DFT results

Crystal & Symmetry & Theory & G-modulus [GPa] & E-modulus [GPa] & experiment \\
\hline
dihafnium sulfide & P-3m1 & r²SCAN & 67 & 173 & - \\
Hg2CuBS4 & I-4 & r²SCAN+D4 & 30 & 79 & - \\
HfTi5N5 & Cm & r²SCAN & 153 & 378 & - \\
B20 nickel monosilicide & - & GGA-PBEsol & 45 & 125 & NiSi (Pnma): Young's modulus = 132 GPa (average in polycrystalline thin film) \\
Sn3Te2Se & Pnma & r²SCAN+rVV10 & 16 & 41 & - \\
CdCu2GeSeS3 & Cm & r²SCAN & 28 & 75 & - \\
zincblende cobalt monoxide & - & r²SCAN+U & 37 & 102 & CoO (Fm-3m): shear modulus = 71.3 GPa (298 K), Young's modulus = 170 GPa (before the drop near the Néel temperature) \\
NbSr5N5 & Pbcm & r²SCAN & 37 & 96 & - \\
ordered AgCd0.5Zn1.5InS4 & P1 & r²SCAN & 21 & 58 & - \\
Ti2In & I4/mmm & r²SCAN & 43 & 114 & - \\
stannite CZGS & - & r²SCAN+rVV10 & 37 & 96 & - \\
Zn3Ni2Si & Fd-3m & r²SCAN & 72 & 186 & - \\
BiAsO4 & I41/a & r²SCAN+rVV10 & 46 & 125 & - \\
zavaritskite (bismuth oxide fluoride) & - & r²SCAN+rVV10 & 35 & 94 & - \\
thortveitite-type YDS & - & r²SCAN & 62 & 164 & shear modulus = 65 GPa, Young's modulus = 188 GPa (beta (type C), ceramic, 300 K, nanoindentation) \\
V10Mg9O24 & P-1 & r²SCAN+U & 75 & 196 & - \\